PBEsol gives trigonal Pb₆O in #163 (biaxial ε_∥ = -1%, (0001) plane) a density of states within about 0.4 eV of the Fermi energy of 0.445 states/eV per atom and a mean in-plane stress σ_∥ (positive = tensile) of -0.562 GPa.

TPSS predicts that Ti3Mo3Al2C4 in P3m1 has a density of states within about 0.4 eV of the Fermi energy of 0.487 states/eV per atom.

PBE predicts that trigonal PbSi₅Ge₆ in #156 (ε_[0001] = -1.5%, uniaxial) has a density of states within about 0.4 eV of the Fermi energy of 0.132 states/eV per atom, a ΔE vs. the undeformed cell of 2.222 meV per atom and a stress along the uniaxial loading direction (positive for tension) of -2.039 GPa.

LDA predicts that tetragonal NiMnSb in #119 (remark: not the ground state) has a density of states within about 0.4 eV of the Fermi energy of 0.621 states/eV per atom and a largest single-site spin moment (m_max) of 3.346 Bohr magnetons. Experiment gives NiMnSb (F-43m) an ordered moment of 3.85 μB (for Mn, XMCD sum rules).

r2SCAN predicts that Hf2ZrC3 in P2/m has a density of states within about 0.4 eV of the Fermi energy of 0.124 states/eV per atom.

PBE+D3(BJ) gives hexagonal NbMo₂ReS₈ in #187 (biaxial ε_∥ = -1.6%, (0001) plane) a density of states within about 0.4 eV of the Fermi energy of 0.399 states/eV per atom, a spin polarization around the Fermi energy of 10.17 %, a ΔE vs. the undeformed cell of 6.731 meV per atom and a mean in-plane stress σ_∥ (positive = tensile) of -3.507 GPa.

rev-vdW-DF2 predicts that trigonal Ge₂SbGaTe₅ in #156 (P3m1 atomic arrangement with 40% mixed pairs) has a density of states within about 0.4 eV of the Fermi energy of 0.351 states/eV per atom and an E_rel (reference: P3m1 ordering, 20% unlike pairs) of 2.100 meV per atom.

LDA gives tetragonal Mg₃FeTe₄ in #115 (biaxial ε_∥ = +3.6%, (110) plane) (remark: doubtful) a density of states within about 0.4 eV of the Fermi energy of 0.416 states/eV per atom.